{"compound": "C2FSc4", "space_group": "R-3m", "method": "DFT (r2SCAN)", "V/N [Å3/atom]": 15.0}
{"compound": "NiRuV6", "space_group": "Pm-3", "method": "DFT (r2SCAN)", "V/N [Å3/atom]": 12.9}
{"compound": "GePt12Zn3", "space_group": "P4/mmm", "method": "DFT (r2SCAN)", "V/N [Å3/atom]": 14.9}
{"compound": "B2BaH2O5", "space_group": "P2/c", "method": "DFT (r2SCAN)", "V/N [Å3/atom]": 9.9, "measured": "volume = 9.91 Å³/atom (293 K, diffraction)"}
{"compound": "AuCa3Ni", "space_group": "C2/m", "method": "DFT (r2SCAN)", "V/N [Å3/atom]": 26.4}
{"compound": "Ge4La2MgZn3", "space_group": "P-4m2", "method": "DFT (r2SCAN)", "V/N [Å3/atom]": 20.6}
{"compound": "juangodoyite Na2Cu(CO3)2", "space_group": "P21/c", "method": "DFT (r2SCAN)", "V/N [Å3/atom]": 11.5, "measured": "volume = 11.61 Å³/atom (diffraction)"}
{"compound": "LiBiCuO3", "space_group": "P-1", "method": "DFT (r2SCAN)", "V/N [Å3/atom]": 13.3}
{"compound": "C7H3NF2", "space_group": "P-1", "method": "r2SCAN+rVV10", "V/N [Å3/atom]": 10.9, "measured": "volume = 11.80 Å³/atom (174 K, diffraction)"}
{"compound": "Li3O19Ta7", "space_group": "P63/m", "method": "DFT (r2SCAN)", "V/N [Å3/atom]": 11.6}
{"compound": "C13H11Cl2CuN3OS", "space_group": "P-1", "method": "r2SCAN+rVV10", "V/N [Å3/atom]": 11.1}
{"compound": "Ac2S6Tl2U", "space_group": "C2/m", "method": "r2SCAN+rVV10", "V/N [Å3/atom]": 31.7}
{"compound": "Co6PtRh", "space_group": "P4/mmm", "method": "DFT (r2SCAN)", "V/N [Å3/atom]": 12.1}
{"compound": "BiNiO8V2", "space_group": "P-3m1", "method": "r2SCAN+U", "V/N [Å3/atom]": 13.8}
{"compound": "CeMo3(BO3)4", "space_group": "R32", "method": "r2SCAN+U", "V/N [Å3/atom]": 11.3}
{"compound": "Ba6Y2Ti4O17", "space_group": "P63/mmc", "method": "DFT (r2SCAN)", "V/N [Å3/atom]": 15.6, "measured": "volume = 15.50 Å³/atom (diffraction)"}